Calculated properties

We ran r²SCAN on monoclinic Be<sub>2</sub>MgTe<sub>3</sub> (Cc) and found that its r2SCAN phonon thermal conductivity in the a direction at 300 K from Boltzmann transport theory is 15.77 W m⁻¹ K⁻¹, its lattice thermal conductivity along the b axis at 300 K (BTE, r2SCAN) is 14.66 W m⁻¹ K⁻¹, its lattice thermal conductivity along the c axis at 300 K (BTE, r2SCAN) is 15.45 W m⁻¹ K⁻¹, its mean free path above which phonons carry half of the heat at 300 K (Boltzmann transport, r²SCAN) is 129.4 nm, its isotope-pure κ<sub>ph</sub> at T = 300 K, averaged over directions (BTE, r2SCAN) is 17.26 W m⁻¹ K⁻¹ and its four-phonon contribution to the total scattering rate of heat-carrying phonons at 300 K (BTE, r2SCAN) is 9.6 %.

We ran HSE on monoclinic Cu<sub>2</sub>O<sub>2</sub>Pb (C2/c) and found that its calculated bandgap energy is 1.49 eV. In the lab, it shows a band gap of 1.7 eV (powder, optical measurement).

We ran r²SCAN on rutile NbO<sub>2</sub> and found that its density is 5.87 g cm⁻³, its formation energy with respect to competing phases is 51 meV per atom, its cohesive energy E<sub>c</sub> is 6.78 eV/atom and its total DOS at the Fermi energy is 0.48 per eV per atom. As measured, NbO2 (P42/mnm) has a density of 5.9 g/cm³ (rutile type). As measured, NbO2 (tetragonal, I41/a) has a cohesive energy of 6.9272 eV per atom (0 K).

We ran strained cells' stresses (r2SCAN) on orthorhombic Ca<sub>3</sub>Li<sub>4</sub>P<sub>4</sub> (Immm) and found that its longitudinal elastic constant supplied to AMSET is 115 GPa.

We ran phonons at Γ and the response to a field (r2SCAN) on cubic Br<sub>6</sub>Cs<sub>2</sub>Sn (Fm-3m) and found that its DC dielectric constant specified in the AMSET settings is 5.9 and its effective polar optical phonon energy is 12 meV.

When monoclinic Ga<sub>2</sub>O<sub>4</sub>Sr (P2<sub>1</sub>/c) is calculated with HSE, the calculated E<sub>g</sub> (direct) is 4.92 eV, the density is 4.77 g cm⁻³ and the formation energy with respect to competing phases is -12 meV per atom.

When orthorhombic B<sub>4</sub>Mn<sub>2</sub>Nb (Immm) is calculated with r²SCAN, the bulk modulus is 254 GPa.

We ran r²SCAN on rhombohedral Er<sub>2</sub>Ir<sub>3</sub>Si (R-3m) and found that its shear modulus is 81 GPa and its Young's modulus (Y) is 213 GPa.

We ran r²SCAN on orthorhombic Mo<sub>3</sub>Ta (Immm) and found that its V/N is 16.1 Å^3/atom.

We ran r²SCAN on the (30-31) surface of YMgCd (P-62m) and found that its γ<sub>surf</sub> is 1.12 J/m².

We ran r²SCAN on orthorhombic Fe<sub>4</sub>Si<sub>4</sub>Zr<sub>3</sub> (Immm) and found that its V/N is 14.7 Å^3/atom.

We ran r²SCAN on tetragonal Rh<sub>3</sub>Ti<sub>4</sub> (I4/mmm) and found that its E<sub>f</sub> is -0.72 eV/atom.

When monoclinic BaClN<sub>3</sub> (P2<sub>1</sub>/m) is calculated with r2SCANh, the V/N is 19.4 Å^3/atom.

When hexagonal Ru<sub>7</sub>W (P-6m2) is calculated with r²SCAN, the V/N is 13.8 Å^3/atom.

We ran r²SCAN on triclinic Ca<sub>4</sub>N<sub>4</sub>Zr (P-1) and found that its shear modulus is 44 GPa and its Young's modulus (Y) is 113 GPa.

When CaNb2O4 (Pbcm) is calculated with r²SCAN, the bulk modulus is 167 GPa.

When tetragonal Al<sub>2</sub>CS (I-42d) is calculated with r2SCAN+rVV10, the magnetic moment is 0.00 μB per atom.

We ran r²SCAN on trigonal CGeTiV (P-3m1) and found that its magnetic moment is 0.00 μB per atom.

When tetragonal Be<sub>2</sub>GeP<sub>4</sub>Sn (I-4) is calculated with r²SCAN, the V/N is 18.7 Å^3/atom.

We ran HSE06, with r2SCAN's spin-orbit correction on orthorhombic AsNaZn (Pnma) and found that its calculated bandgap of the photodiode absorber is 0.97 eV.

When cubic Ni<sub>2</sub>SiZn<sub>3</sub> (Fd-3m) is calculated with r²SCAN, the V/N is 12.4 Å^3/atom.

When monoclinic STeZn<sub>2</sub> (Cm) is calculated with r2SCAN+rVV10, the lattice thermal conductivity along the most conductive direction at 300 K (BTE, r2SCAN) is 12.46 W m⁻¹ K⁻¹.

We ran HSE on Ba3Ge2B6O16 (P-1) and found that its phonon thermal conductivity in the direction of highest conductivity at 300 K from HSE06 Boltzmann transport calculations is 2.63 W m⁻¹ K⁻¹.

When double perovskite Ca2FeWO6 (P21/c) is calculated with r2SCAN+U, the E<sub>f</sub> is -2.68 eV/atom.